When NbSiC2 (P-4m2) is calculated with LDA, the formation energy is 0.25 eV/atom.
We ran GGA-PBEsol on HfMoN2 (P3m1) (-0.8% biaxial strain in the (0001) plane) and found that its lattice constant a is 2.915 Å, its lattice constant c is 17.24 Å, its density is 11.88 g/cm³, its mean distance to the nearest neighbour is 2.202 Å, its shortest distance from Mo to its first shell of neighbours is 2.181 Å and its longest distance from Mo to its first shell of neighbours is 2.189 Å.
We ran r²SCAN on WO3 (P-421m) (+2.4% biaxial strain in the (001) plane, other dimensions held) and found that its energy relative to the unstrained cell is 16.27 meV/atom and its mean in-plane stress, positive in tension is 7.309 GPa.
When Ba₃Bi₂O₆ (I4/mmm) is calculated with GGA-PBE, the hole mass (harmonic mean over directions) is 0.202 m_e.
When a two-dimensional crystal of Bi₂Sb₄Se₆Te₃ (biaxial strain ε_∥ = +2.4%) is calculated with PBE+D3(BJ), the hole mass (harmonic mean over directions) is 0.935 m_e.
We ran rev-vdW-DF2 on HfPtSi (F-43m) (+3% uniaxial strain along [001], other dimensions held) and found that its energy relative to the unstrained cell is 11.42 meV/atom and its uniaxial stress, positive in tension is 6.390 GPa.
We ran LAK on AlC₂Ta₃ MAX phase ([0001] axis strained uniaxially by -3%) and found that its density of states within about 0.4 eV of the Fermi level is 0.191 states/eV per atom.
We ran GGA-PBEsol on Al3As2Sb (Imm2) (+2% uniaxial strain along [010]) and found that its longest distance from As to its first shell of neighbours is 2.488 Å and its mean transverse strain is -0.531 %.
We ran SCAN on MgMnO₂ (Cm) (remark: not the ground state) and found that its electron effective mass is 0.28 m_e.
We ran rev-vdW-DF2 on ClCo₂P (R3m) (at a pressure of 2 GPa) and found that its change in volume is -4.426 %.
We ran MACE-MPA-0 (machine-learned potential) on CaO₃Ti (Pm3̄m) (fixed PbTiO₃ cell) and found that its shear modulus (Hill average) is 83.99 GPa, its Young's modulus (Hill average) is 209.0 GPa, its elastic constant C11 is 244.3 GPa, its elastic constant C12 is 82.02 GPa, its elastic constant C44 is 85.94 GPa and its Poisson's ratio (Hill average) is 0.244. Experimentally, CaO3Ti (perovskite, Pnma) has a shear modulus of 104 GPa (isotropic aggregate). Experimentally, unstrained CaO3Ti (perovskite, Pnma) has a Poisson's ratio of 0.25.
When AuPt₃ (Pm3̄m) is calculated with WC, the density of states within about 0.2 eV of the Fermi level is 1.038 states/eV per atom and the mean Fermi velocity is 4.069 10⁵ m/s.
We ran LDA on ordered Si₀.₅Ge₀.₅ (Ama2) and found that its calculated smallest direct gap is 0.462 eV.
We ran r²SCAN on Al4PBi2Sb (P3m1) and found that its elastic constant C33 is 119.0 GPa, its elastic constant C44 is 24.13 GPa, its Poisson's ratio (Hill average) is 0.269, its longitudinal speed of sound in a polycrystal is 4.353 km/s, its transverse speed of sound in a polycrystal is 2.448 km/s and its elastic Debye temperature is 265.6 K.
When MnNiO₄Tl (Imma) is calculated with PBE+U, the lattice constant a is 6.357 Å, the lattice constant b is 6.401 Å and the lattice constant c is 8.541 Å.
When defect chalcopyrite HgGa2Se4 (I-4) is calculated with GGA-PBEsol, the electron effective mass is 0.10 m_e.
When NbO₅Ta (Pm) ([001] axis strained uniaxially by -2%) is calculated with LDA, the hole mass (harmonic mean over directions) is 1.858 m_e, the energy relative to the unstrained cell is 1.406 meV/atom and the uniaxial stress, positive in tension is -1.695 GPa.
We ran r²SCAN on akimotoite (MgO₃Si) (biaxially strained by +3% in the (0001) plane) and found that its calculated smallest direct gap is 6.232 eV. In experiments on unstrained MgO3Si (enstatite, Pbca), the band gap is 8.8 eV (300 K, normal-incidence specular reflectance).
When Be2ZnCl6 (C222) is calculated with SevenNet-l3i5 (machine-learned potential), the formation energy is -1.27 eV/atom.
When Bi₂CaMg₂ (P3̄m1) is calculated with GGA-PBEsol, the electron effective mass is 0.04 m_e.
When CuAu-I ordered In₀.₅Ga₀.₅As (P4̄m2) (biaxially strained by +1.5% in the (001) plane) is calculated with revPBE, the volume is 27.6 Å³/atom.
We ran GGA-PBE on AlLiO₆Ti₂ (Pmm2) (fixed LiAlZr₂O₆ cell) (remark: doubtful: the cells may differ in a second way, such as a distortion that only some of them made, so their differences needn't come from the stated change) and found that its mean distance to the nearest neighbour is 1.854 Å and its mean distance from the Ti site to its 5 nearest neighbours is 1.995 Å.
We ran LDA on L10 FeNi and found that its magnetic moment is 1.63 μB/atom. As measured, Fe0.5Ni0.5 (alloy, Fm-3m) has a saturation moment per atom of 1.65 μB (magnetisation).
When Al₂BIn₂N₅ (R3m) is calculated with GGA-PBE, the hole mass (harmonic mean over directions) is 0.440 m_e.